Calculated properties

HSE06 hybrid DFT predicts that InSbSe₃ (Pnma) has a theoretical energy gap of 1.63 eV. Experimentally, InSbSe3 (Pnma) has a band gap of 0.92 eV (optical measurement).

HSE06 hybrid DFT gives dolomite-type barium titanium borate a theoretical energy gap of 4.24 eV.

HSE06 hybrid DFT predicts that Be₆RuO₈ (P4̄2m) has a theoretical energy gap of 2.57 eV.

HSE06 hybrid DFT gives Ge₄Se₃S (R3m) a theoretical energy gap of 0.45 eV. As measured, GeS0.25Se0.75 (alloy, Pnma) has a band gap of 1.27 eV (nanostructure, diffuse reflectance).